We ran DFT (r2SCAN) on Au₅Sr₇ (C2/m) and found that its net magnetic moment μ is 0.00 μB per atom. We ran r2SCAN+rVV10, for the best-conducting or the mean polarisation on La₅S₂Te₅ (C2/m) (remark: above a zero of ε1 at 0.74 eV that is too damped to count) and found that its lowest plasmon energy (best-conducting or mean polarization) is 14.02 eV. We ran DFT (r2SCAN) on petedunnite (CaZnSi2O6) (C2/c) and found that its electronic contribution to the dielectric constant is 3.06, its lowest optical phonon frequency at Γ is 107 cm-1 and its max. Gamma-point phonon frequency (incl. LO/TO splitting) is 1124 cm-1. When Cu₂GeS₂Te₂Zn (P1) is calculated with r2SCAN+rVV10, the net magnetic moment μ is 0.00 μB per atom. When MgMnSe₂ (P-4m2) is calculated with r2SCAN+DMFT at 600 K with no U on the anions, the DMFT absorption onset (α = 5 μm⁻¹) in the insulating state is 3.4 eV, the share of incident solar energy absorbed by a 200 nm thin film in DMFT is 9.8 %, the α_DMFT(λ = 633 nm) is 0.0 per μm, the reflectance at a wavelength of 633 nm from dynamical mean-field theory is 15 % and the calculated paramagnetic bandgap E_g in the dynamical mean-field theory optics calculation is 2.3 eV. We ran DFT (r2SCAN) on a (111)-oriented surface of CuSn₆Y₂ (Cmmm) and found that its vacuum work function is 3.93 eV. When gamma′-gallium monoselenide is calculated with HSE06+D3, the calculated bandgap energy is 1.67 eV. Experimentally, GaSe (P-6m2) has a band gap of 1.99 eV (band-edge photoluminescence peak). When the (111) surface of Y2B3C2 (Cmmm) is calculated with DFT (r2SCAN), the vacuum work function is 2.87 eV. When Ge₆Ir₇Mn₄ (Im-3m) is calculated with DFT (r2SCAN), the modulus of rigidity (G) is 86 GPa and the Young's modulus is 225 GPa. When Cu₅Ge (R32) is calculated with r2SCAN with the coupling to phonons, the linear specific heat coefficient γ_el (r2SCAN, incl. any SOC correction) is 5.40 mJ/(mol K²). We ran DFT (PBEsol) on YZr (Pbcm) and found that its net magnetic moment μ is 0.00 μB per atom. When GaGe₃Ho₄ (Pmm2) is calculated with DFT (r2SCAN), the density is 8.79 g/cc, the energy relative to the most stable decomposition products is 8 meV/atom and the density of states at the Fermi energy is 0.50 per eV per atom. We ran HSE06 with spin-orbit coupling where it matters, at 300 K on tetradymite-type Sb₂SeTe₂ (R-3m) and found that its hole density-of-states effective mass (HSE06) is 0.06 m_0. We ran r2SCAN+U on a (100)-oriented surface of sodium chromium diphosphate (C2) and found that its VBM depth below vacuum is 4.98 eV. We ran DFT (r2SCAN) on DyLi₃P₂ (P-3m1) and found that its modulus of rigidity (G) is 57 GPa and its Young's modulus is 134 GPa. We ran PBEsol+DMFT at 600 K on bilayer manganite Mn₂NdO₇Sr₂ and found that its resistivity change with the assumed scattering rate scaled by 0.1 is 7 %, its κ_el (DMFT, PM phase, T = 600 K) is 1.6 W/(m K) and its paramagnetic PF (DMFT, 600 K) is 0.2 μW/(cm K²). When Ca2ZrTiGe2O10 (P-1) is calculated with hybrid DFT (HSE06), the net magnetic moment μ is 0.00 μB per atom. We ran r2SCAN+rVV10 on HgLa₃O (Imma) and found that its formation energy is -1.52 eV per atom. When AuBiPd₄ (C2/m) is calculated with DFT-LDA, the modulus of rigidity (G) is 35 GPa and the Young's modulus is 100 GPa. When Al₂Cu₂STe₃ (C2) is calculated with r2SCAN's bands fitted to HSE06's (with spin-orbit coupling), the energy gap E_g of the band structure used, at the HSE06+SOC level is 2.00 eV. When Cu₆FeS₈Sn (F-43m) is calculated with DFT (r2SCAN), the formation energy is -0.41 eV per atom. We ran a fit to the RPA's screening (on r2SCAN's bands) on La₂N₃Si (C2/m) and found that its inverse screening radius is 1.33 Å⁻¹. We ran DFT (r2SCAN) on Co₃FeZr₂ (R-3m) and found that its net magnetic moment μ is 0.87 μB per atom. When a (110)-oriented surface of IrZr₄ (I4/m) is calculated with DFT (r2SCAN), the specific surface energy is 1.64 J/m^2. When OZr₃ (R-3c) (spin-orbit: if heavy) is calculated with DFT (r2SCAN), the r2SCAN electron-phonon resistivity at room temperature in the lowest-resistivity direction, including any SOC correction is 35.84 μΩ·cm, the resistivity anisotropy ρ_max/ρ_min (r2SCAN, with any spin-orbit correction) is 2.30, the phonon-limited resistivity at 77 K from the Ziman formula (r2SCAN, including any spin-orbit correction) is 8.18 μΩ·cm, the temperature coefficient of the phonon-limited resistivity at room temperature (r2SCAN, with any spin-orbit correction) is 0.373 % per K, the τ_Drude(300 K) is 18.73 fs and the ħω_p (r²SCAN) is 2.13 eV. When a (010)-oriented surface of SnYZr₂ (Cmcm) is calculated with DFT (r2SCAN), the specific surface energy is 0.80 J/m^2. When a (211)-oriented surface of Ag₃GeTe₄ (Pm-3m) is calculated with r2SCAN+rVV10, the specific surface energy is 0.54 J/m^2. We ran hybrid DFT (HSE06) on In₇Te₁₀ (R32) and found that its calculated bandgap energy is 1.72 eV. When calcium subnitride (R-3m) is calculated with rev-vdW-DF2, the density is 2.24 g/cc, the energy relative to the most stable decomposition products is -74 meV/atom and the density of states at the Fermi energy is 0.31 per eV per atom. We ran Boltzmann equation in r2SCAN on Sc2OSe2 (Pnma) (temperature: 300) and found that its lattice thermal conductivity (κ_xx + κ_yy + κ_zz)/3 at room temperature (r2SCAN, BTE) is 3.58 W/(m K), its lattice thermal conductivity along the least conductive direction at room temperature (r2SCAN) is 1.85 W/(m K), its max-to-min anisotropy ratio of the phonon thermal conductivity at room temperature from r²SCAN BTE calculations is 3.35, its mean fractional phonon linewidth at room temperature from r²SCAN Boltzmann transport calculations is 1.92 % and its proportion of κ_L due to wave-like phonon tunnelling at room temperature (Boltzmann equation, r2SCAN) is 7.36 %. When BaCu₂O₃ (Cmmm) is calculated with r2SCAN+U, the max. atomic moment is 0.57 Bohr magnetons, the volume magnetization μ_0M is 0.00 T and the energy advantage of parallel spin alignment over the best alternative arrangement is -164 meV per magnetic atom. When TcCuAl2 (Fm-3m) is calculated with r2SCAN with the coupling to phonons, the r2SCAN Sommerfeld coefficient is 6.87 mJ/(mol K²).